monoclinic ordered CuInS₀.₅Se₁.₅ (C2); DFT-HSE06; calculated band-gap energy: 0.90 eV [measured: CuInS0.5Se1.5 (alloy, I-42d): band gap 1.1 eV (film, 295 K, optical transmission)]
L12 Pt₃In, -0.8% biaxial strain in the (111) plane; DFT (LDA); mean density of states in a window of roughly ±0.2 eV centred on EF: 0.713 states/eV per atom; mean Fermi velocity ⟨vF⟩: 4.124 10⁵ m/s; total energy per atom referenced to zero strain: 2.514 meV/atom; avg. in-plane stress (+ = tension): -3.241 GPa
orthorhombic calcium metagermanate (CaGeO₃) (Cmcm); DFT-r2SCAN; cell volume per atom: 10.4 Å³ per atom [measured: CaGeO3 (Pnma): volume 10.32 Å³/atom (diffraction)]
Hg5Sn3Se8 (R-3m); DFT-PBEsol; lowest optical phonon frequency at Γ (imaginary shown as negative): 37.43 1/cm
orthorhombic Sr₃SiO (Imma); DFT-PBEsol; maximum zone-centre phonon frequency ω_max of the modelled cell: 350.3 1/cm
rhombohedral CdMoF₆ (R-3); DFT-HSE06 (remark: doubtful: it relaxed to a cell whose proportions differ from the given one's by over 8%); cell volume per atom: 16.7 Å³ per atom
9R-barium ruthenium trioxide (R-3m), +0.8% uniaxial strain along [0001]; DFT-HSE06; calculated band-gap energy: 0.00 eV
trigonal Mg₆Pd₂Al (P-3m1); PET-MAD-S 1.6 (machine-learned potential); lowest optical phonon frequency at Γ (imaginary shown as negative): 60.31 1/cm
tetragonal Cs₂K₂AuCl₃ (P4/mmm); DFT-PBEsol; bulk modulus B0: 15 GPa
monoclinic Hf₂PtSe₄Te₂ (Cm); r²SCAN+D3(BJ); Se–neighbour distance averaged over the 3 closest atoms: 2.613 Å
orthorhombic Zr₂PtCuAl₄ (Amm2); DFT-PBEsol; bulk modulus B0: 137 GPa
orthorhombic NbPt₂ (Immm); TM; mean density of states in a window of roughly ±0.2 eV centred on EF: 0.533 states/eV per atom; mean Fermi velocity ⟨vF⟩: 6.243 10⁵ m/s